First-principles data

[B3LYP] As2In5P3 (Cm, No. 8), P = 2 GPa: calculated Eg^dir = 1.343 eV; vs measured: As2In5P3 (alloy, F-43m): band gap 0.93 eV (film, 4 K, photoluminescence)